VPd3 (Fmmm), -1% biaxial strain in the (001) plane by PBEsol => lattice parameter a 5.338 Å, unit cell dimension b 5.345 Å, unit cell dimension c 7.811 Å, mass per unit volume 11.03 g/cm3, mean NN distance 2.669 Å, shortest bond length from V to its first coordination sphere 2.669 Å
LaFe2Zn2C (P4/mmm), on the lattice of LaRu2Zn2C by PBEsol => isotropic aggregate V_S 2.522 km s⁻¹, Debye temperature (elastic) 335.5 K
CuV2S6 (C2/m) by r²SCAN+D3(BJ) (remark: doubtful) => N(E) within ~0.2 eV of E_F 0.428 states/eV per atom
C₉Fe₃O₉Te₂ (P1̄), 1 GPa by r²SCAN+rVV10+SOC => volume per atom 15.2 A^3/atom; vs experiment: C9Fe3O9Te2 (P-1) at ambient pressure: volume = 17.23 Å³/atom (diffraction)
LiHSe (P1̄), constrained to the InHSe lattice by HSEsol => calculated smallest valence-to-conduction band gap at the same k-point 2.483 eV
WFeIr₂ (P4/mmm), constrained to the NbFeIr₂ lattice by PBEsol => compression modulus 305 GPa
HfFeAs (P6̄2m) by HSE06 (remark: not the ground state; doubtful) => volume per atom 16.1 A^3/atom
Ti₂Pt₃Rh₃ (R3̄m) by rMS-RPBEl => N(E) within ~0.2 eV of E_F 0.532 states/eV per atom
W₃Au (Pm3̄n), uniaxial [111] strain of +1.6% by AM05 (remark: doubtful) => N(E) within ~0.2 eV of E_F 0.622 states/eV per atom
TiIn₂AlO₆ (R3), under biaxial strain of +1% in the (0001) plane by r²SCAN-L => N(E) within ~0.2 eV of E_F 0.440 states/eV per atom, DOS spin polarization near E_F 92.81 %, highest spin magnetic moment among all atomic sites 0.741 Bohr magnetons
AgCuIn₂S₄ (P1) by r2SCAN => heat of formation -0.57 eV/atom
CrPd3Rh5 (Imm2) by r2SCAN (remark: doubtful) => N(E) within ~0.2 eV of E_F 1.087 states/eV per atom, DOS spin polarization near E_F -8.89 %, highest spin magnetic moment among all atomic sites 3.038 Bohr magnetons
BeFeSi (I4mm) by mBJ => calculated smallest valence-to-conduction band gap at the same k-point 0.919 eV
Cd₂InSbO₆ (R3) by PBEsol => volume per atom 12.6 A^3/atom
Hg₄Cd₂SeTe₅ (Cm) by HSE06 => calculated smallest valence-to-conduction band gap at the same k-point 0.317 eV
Au₂Cu₃NiIn₂ (Amm2) by r2SCAN => compression modulus 133 GPa
Pt2Si (I4/mmm), +3.6% biaxial strain in the (100) plane by r²SCAN+D3(BJ)-ATM+SOC => calculated E_gap 0.00 eV
Zr5FeZn4 (P4/mmm) by PBEsol => G_H 36.79 GPa, VRH-averaged elastic modulus E 100.4 GPa, elastic constant C11 169.2 GPa, elastic constant C12 100.6 GPa, elastic constant C13 104.4 GPa, elastic constant C33 153.3 GPa
ordered In₀.₂₅Al₀.₇₅As₀.₈₇₅P₀.₁₂₅ (P3m1) by PET-OMat-S (machine-learned potential) => volume per atom 24.6 A^3/atom
TaCo₄Si₅ (P4/mmm), constrained to the TaCo₄Al₅ lattice by r2SCAN => isotropic aggregate V_S 2.057 km s⁻¹, Debye temperature (elastic) 300.5 K
Ba₂AgSbO₆ (I4/m), uniaxial [001] strain of +2.4% by SevenNet-0+D3(BJ) (machine-learned potential) => E_strained − E_unstrained 1.992 meV atom⁻¹, σ (uniaxial, tension positive) 1.739 GPa
rock-salt HgO (Fm-3m) by WC => calculated E_gap 0.00 eV; vs experiment: HgO (Pnma): band gap = 2.2 eV (at an unstated temperature)
Ga₄P₃Bi (I4̄2m) by GFN1-xTB (tight binding) => elastic constant C44 35.66 GPa, Poisson's ratio (Voigt–Reuss–Hill average) 0.288, polycrystalline longitudinal elastic wave velocity v_l 4.496 km s⁻¹, isotropic aggregate V_S 2.453 km s⁻¹, Debye temperature (elastic) 275.9 K
K₄HgP₂ (R3̄m), +1% biaxial (112̄0) strain at constant perpendicular cell length by r2SCAN => calculated smallest valence-to-conduction band gap at the same k-point 1.295 eV